a Pourbaix diagram (r2SCAN+rVV10, with tabulated energies of ions and oxides) gives H5In2O10Tl3 (Pmn21, No. 31) (pH: 7) a Pourbaix decomposition energy at pH 7 and 0 V of 0.33 eV/atom, a dissolved plus gaseous atom fraction on an O- and H-free basis (pH = 7, E = 0 V) of 60 % and a volume of O-bearing solid corrosion products normalized to the volume of material consumed (pH 7, 0 V) of 0.6.